formula  space group  system  theory  result  measured
Sr3Cu2Fe2O5S2  I4/mmm  -1% biaxial strain in the (001) plane  r²SCAN  density of states N(E) averaged over approximately EF ± 0.4 eV 0.223 states/eV per atom; spin polarization near the Fermi level -49.07 %; highest spin moment of any atom 3.940 μB; strain energy per atom 2.455 meV per atom; ⟨σ∥⟩ (tension positive) -2.446 GPa  -
VMgI4  C2/m  uud state  rev-vdW-DF2  magnetization M 0.17 μB/atom  -
TaPd  P4/mmm  -  PBEsol+DMFT  largest lasting magnetic moment of any d shell in the paramagnetic regime 0.000 μB; maximum equal-time d-shell moment 0.825 μB; quasi-particle mass in units of the bare band mass 1.012  -
K2SiAs2  Ibam  -  r²SCAN  a 7.003 Å; b 13.32 Å; c lattice constant 6.358 Å; volumetric mass density 2.868 g/cm^3; mean NN distance 2.794 Å  a = 6.999 Å (quoted from Hurng et al., on the paper's own axes)